PtAl2 (space group Fm-3m) was studied in RPBE on r2SCAN geometries, where its enthalpy of formation equals -0.88 eV atom⁻¹. Experimentally, it has a formation enthalpy of -252 kJ/mol (quoted from the de Boer and Pretorius compilations).

Within optB86b-vdW on r2SCAN geometries, Ta4N3 (space group I4/mmm) (vacancy-ordered rock-salt structure) is found to have an enthalpy of formation of -1.09 eV atom⁻¹.